{"formula": "CaCd2As2", "sg": "P-3m1", "case": "(11-20) surface, 6.6 Å film", "xc": "HSE06", "calculated bandgap [eV]": 0.83}
{"formula": "NiCu5", "sg": "C2/m", "case": "(010) facet, 5.4 Å thick film", "xc": "PBE", "specific surface energy [J m⁻²]": 1.64}
{"formula": "LiBi", "sg": "P4/mmm", "case": "silver substituting for bismuth (Ag_Bi), 1 in every 16 substituted", "xc": "r²SCAN", "remark": "doubtful: the k-mesh, or the interpolation on it, may be too coarse", "length of lattice vector a [Å]": 3.295, "c-axis lattice parameter [Å]": 4.288}
{"formula": "alpha-bismuth", "case": "(11-20) facet, 4.6 Å thick film", "xc": "PET-OMat-S (machine-learned potential)", "specific surface energy [J m⁻²]": 0.26, "observed": "Bi (phase not stated): mean surface energy = 0.55 J/m² (523 K)"}
{"formula": "Si3Ge2Sn", "sg": "P3m1", "case": "neutral silicon vacancy (V_Si) (next to 3 Si and 1 Sn), supercell of 24 atoms", "xc": "PBEsol", "average nearest-neighbor outward relaxation at the defect site [Å]": -0.502, "maximum change in position of a host atom [Å]": 2.015}
{"formula": "GaS", "case": "neutral S-on-Ga antisite in a sheet, 36-atom cell", "xc": "HSE06", "calculated largest E_g near the Fermi energy [eV]": 1.633, "calculated HOMO-LUMO gap [eV]": 0.816, "highest spin moment of any atom [Bohr magnetons]": 0.389}
{"formula": "alpha-lead(II) oxide", "sg": "P4/nmm", "xc": "vdW-DF-C09", "enthalpy of formation [eV atom⁻¹]": -1.20, "observed": "formation enthalpy = -217.3 kJ/mol (litharge, 298 K)"}
{"formula": "LaAlH6", "sg": "R-3m", "case": "(11-20) surface, 16.1 Å film", "xc": "PBEsol", "E_vac − E_VBM [eV]": 5.32}
{"formula": "Co2Ni2Si7Ge", "sg": "Fmm2", "case": "neutral boron interstitial defect (B_i), 24-atom supercell, elemental reference states", "xc": "PBE", "defect formation energy [eV]": 3.17}
{"formula": "GeCN2O", "sg": "Cc", "xc": "PBEsol", "calculated density [g/cm^3]": 4.391, "avg. NN distance r_NN [Å]": 1.505, "length of lattice vector a [Å]": 8.411, "lattice parameter b [Å]": 5.183, "c-axis lattice parameter [Å]": 4.467, "β angle of the conventional unit cell [°]": 92.12}
{"formula": "GaAlO3", "sg": "R3m", "case": "2D form, 1L", "xc": "HSE06", "remark": "doubtful", "E_vac − E_VBM [eV]": 9.66}
{"formula": "Al2NP", "sg": "P3m1", "case": "(11-20) surface, 5.2 Å film", "xc": "vdW-DF-C09", "electron affinity χ [eV]": 3.85}
{"formula": "VTaC2", "sg": "P4/mmm", "xc": "r²SCAN", "V/N [Å3/atom]": 10.2}
{"formula": "Bi3As5", "sg": "R3m", "case": "neutral hydrogen interstitial defect (H_i), Bi-rich case, periodic cell with 32 atoms", "xc": "MACE-MPA-0 (machine-learned potential)", "defect formation energy [eV]": 0.62}
{"formula": "trigonal Te", "sg": "P3121", "case": "(0001) surface, 17.9 Å film", "xc": "PBEsol+D3(BJ)", "electron affinity χ [eV]": 5.08, "observed": "Te (P3121): electron affinity = 4.6 eV"}
{"formula": "galena (lead(II) sulfide)", "sg": "Fm-3m", "xc": "HSE06", "calculated bandgap [eV]": 0.98, "observed": "band gap = 0.4 eV (298 K)"}
{"formula": "Si7Sb", "sg": "Amm2", "case": "intermediate pair configuration", "xc": "GFN1-xTB (tight binding)", "energy of the pair relative to the two isolated defects [eV]": 0.329}
{"formula": "coesite (SiO2)", "sg": "C2/c", "case": "Al substituting for Si (site 2 of 2), 1 in 8", "xc": "revPBE+D3(BJ)", "calculated largest E_g near the Fermi energy [eV]": 5.856, "calculated HOMO-LUMO gap [eV]": 0.000, "observed": "undoped SiO2 (phase not stated): band gap = 9.0 eV (300 K)"}
{"formula": "Ge3C", "sg": "P-6m2", "case": "(11-20) facet, 5.4 Å thick film", "xc": "PET-OMat-S (machine-learned potential)", "specific surface energy [J m⁻²]": 0.23}
{"formula": "CoNi2Si6", "sg": "P-3m1", "case": "(11-20) facet, 5.7 Å thick film", "xc": "PBE", "specific surface energy [J m⁻²]": 1.47}
{"formula": "IrCoAl2", "case": "(110) film, about 8 Å thick", "xc": "PBEsol", "electron work function [eV]": 5.02}
{"formula": "rock-salt ZnO", "sg": "Fm-3m", "case": "(001) surface, 8.7 Å film", "xc": "HSE06@PBE", "calculated lowest direct bandgap [eV]": 3.415, "observed": "bulk ZnO (P63mc): band gap = 3.24 eV (powder, diffuse reflectance)"}
{"formula": "Sc3CuS3Te2", "sg": "P-62m", "xc": "PBE", "C33 [GPa]": 54.71, "C44 [GPa]": 0.89, "ω_max(Γ) of the simulation cell [1/cm]": 367.3, "VRH Poisson's ratio": 0.451}
{"formula": "OsRuAl4", "sg": "C2/m", "case": "(100) facet, 8.4 Å thick film", "xc": "PBEsol", "avg. NN distance r_NN [Å]": 2.579, "separation of the film's two opposite outermost atomic planes [Å]": 6.805, "shortest interatomic contact [Å]": 2.571}
{"formula": "Ga4Te2SeS", "sg": "Cm", "xc": "r2SCAN+D4", "reciprocal of the direction-averaged inverse hole effective mass [mₑ]": 0.353}
{"formula": "Cd2ZnSeTe2", "sg": "Imm2", "case": "(010) facet, 8.8 Å thick film", "xc": "LDA", "remark": "doubtful: it includes the strain energy of another functional's geometry", "specific surface energy [J m⁻²]": 0.38}
{"formula": "CuPt-ordered In2AsSb", "xc": "r²SCAN", "DOS near E_F (about ±0.2 eV) [states/eV per atom]": 0.027}
{"formula": "benitoite (BaTiSi3O9)", "case": "neutral lithium interstitial defect (Li_i), 28-atom supercell, elemental reference states", "xc": "WC", "remark": "doubtful: it includes the strain energy of another functional's geometry", "defect formation energy [eV]": 0.05}
{"formula": "Janus SnSSe", "sg": "P3m1", "case": "sheet, 4 layers", "xc": "PBE+D3(BJ)", "avg. NN distance r_NN [Å]": 2.639, "vertical height h between the lowest and highest atoms [Å]": 20.88, "average interlayer spacing [Å]": 5.933}
{"formula": "β-germanium nitride", "sg": "P63/m", "case": "(0001) facet, 6.2 Å thick film", "xc": "PBE", "electron affinity χ [eV]": 5.12}
{"formula": "PbSb2Te4", "case": "2D form", "xc": "LAK", "electron affinity χ [eV]": 4.05}
{"formula": "lanthanum hexaboride", "sg": "Pm-3m", "case": "barium substituting for lanthanum (Ba_La), 1 in every 8 substituted", "xc": "PBEsol", "ΔE_sub [eV]": 0.85}